{"compound": "trigonal GaAlN2", "space_group": "P3m1", "method": "HSE", "calculated electronic band gap [eV]": 4.1}
{"compound": "monoclinic YSc6N7", "space_group": "C2/m", "system": "-1% biaxial strain in the (010) plane", "method": "GGA-PBE", "V/N [A^3/atom]": 12}
{"compound": "hexagonal RbCl", "space_group": "P63/mmc", "method": "WC", "frequency of the lowest Γ-point optical mode (negative values denote imaginary frequencies) [cm⁻¹]": 42.15}
{"compound": "tetragonal K2TaBiS6", "space_group": "P4/mmm", "method": "SevenNet-0 (machine-learned potential)", "c44 [GPa]": 10.05}
{"compound": "CdCl2", "space_group": "Fm-3m", "method": "PBE+D3(BJ)", "density ρ [g/cc]": 4.409, "mean distance to the closest neighbouring atom [angstrom]": 2.820, "lattice constant a [angstrom]": 6.512, "min. NN distance for Cd [angstrom]": 2.820, "experiment": "CdCl2 (hexagonal, R-3m): density 4.047 g/cm³ (298 K)"}
{"compound": "rhombohedral In2Ga2AlN5", "space_group": "R-3m", "method": "MACE-MPA-0 (machine-learned potential)", "polycrystalline shear modulus in the Voigt-Reuss-Hill approximation [GPa]": 106.8, "polycrystalline Young's modulus (Hill) [GPa]": 272.1, "c11 [GPa]": 356.2, "c12 [GPa]": 142.5, "c13 [GPa]": 97.99, "c33 [GPa]": 414.5}
{"compound": "β-SnSe", "system": "-1% biaxial strain in the (010) plane", "method": "rev-vdW-DF2", "longest Se–neighbour distance in the first coordination sphere [angstrom]": 2.997, "out-of-plane strain ε⊥ for the (010) orientation [%]": 0.247}
{"compound": "Sr3VMnO8", "space_group": "R3m", "system": "+2% biaxial strain in the (0001) plane", "method": "LDA+U", "net spin moment [μ_B/atom]": 0.2}
{"compound": "LiBiO3", "space_group": "R-3", "system": "on the lattice of LiNbO3", "method": "GGA-PBEsol", "remark": "doubtful", "hole eff. mass (directional harmonic avg.) [m_e]": 2.302}
{"compound": "rhombohedral Sc2B3N5", "space_group": "R3m", "method": "GGA-PBEsol", "V/N [A^3/atom]": 9}
{"compound": "Ag4VO4", "space_group": "I-4", "system": "+0.5% biaxial strain in the (100) plane", "method": "GGA-PBE", "remark": "doubtful", "mean density of states in a window of roughly ±0.2 eV centred on EF [states/eV per atom]": 0.194}
{"compound": "cubic LaTiO3", "space_group": "Pm-3m", "method": "MACE-MPA-0 (machine-learned potential)", "V/N [A^3/atom]": 12, "experiment": "volume 12.05 Å³/atom (diffraction)"}
{"compound": "orthorhombic ScTaO4", "space_group": "Cmmm", "method": "GGA-PBE", "longest O–neighbour distance in the first coordination sphere [angstrom]": 2.179}
{"compound": "orthorhombic ErNiAl4", "space_group": "Cmcm", "method": "GGA-PBE", "lattice constant a [angstrom]": 4.047, "lattice constant b [angstrom]": 15.29, "c-axis length [angstrom]": 6.630}
{"compound": "ZrSi5N8", "space_group": "Pm", "system": "-1.6% biaxial strain in the (100) plane", "method": "HSE06@PBE", "calculated minimum direct band gap [eV]": 3.983}
{"compound": "cubic FePd", "space_group": "Pm-3m", "method": "MEAM (force field)", "remark": "not the ground state", "ΔE relative to the CuPt-type structure [meV atom⁻¹]": 181.3}
{"compound": "rhombohedral B6N5As", "space_group": "R32", "system": "at 3 GPa", "method": "rev-vdW-DF2", "V/N [A^3/atom]": 9}
{"compound": "orthorhombic Au4CuIn2Sn", "space_group": "Pmm2", "method": "GGA-PBEsol", "mean density of states in a window of roughly ±0.2 eV centred on EF [states/eV per atom]": 0.337}
{"compound": "KCrBi2O7", "space_group": "C2", "method": "r²SCAN", "remark": "doubtful: it includes the strain energy of another functional's geometry", "heat of formation [eV atom⁻¹]": -1.3}
{"compound": "GeSiS4", "space_group": "I-4", "system": "+1.5% uniaxial strain along [001]", "method": "GGA-PBE", "V/N [A^3/atom]": 24}
{"compound": "PdAuSn8", "space_group": "C222", "system": "+1.6% uniaxial strain along [010], other dimensions held", "method": "GGA-PBEsol", "mean density of states in a window of roughly ±0.2 eV centred on EF [states/eV per atom]": 0.405, "energy difference ΔE with respect to the unstrained lattice [meV atom⁻¹]": 1.815, "longitudinal stress in uniaxial tension (+) or compression (−) [GPa]": 1.345}
{"compound": "monoclinic AlB3As4", "space_group": "C2/m", "method": "DFT-LDA", "mean density of states in a window of roughly ±0.4 eV centred on EF [states/eV per atom]": 0.309}
{"compound": "CoFe", "space_group": "Cmmm", "system": "+1% uniaxial strain along [001], other dimensions held", "method": "SCAN", "mean density of states in a window of roughly ±0.2 eV centred on EF [states/eV per atom]": 0.482, "Fermi-surface average of vF [10⁵ m/s]": 5.727, "spin polarization near the Fermi level [%]": -43.40, "largest local magnetic moment (spin contribution) [μB]": 2.790, "energy difference ΔE with respect to the unstrained lattice [meV atom⁻¹]": 0.659, "longitudinal stress in uniaxial tension (+) or compression (−) [GPa]": 3.703, "experiment": "unstrained CoFe (Pm-3m): ordered moment 2.9 μB (for Fe, ordered alloy, neutron diffraction and magnetometer)"}
{"compound": "trigonal ScInGa2O6", "space_group": "P-3m1", "method": "GGA-PBEsol", "calculated minimum direct band gap [eV]": 2.303}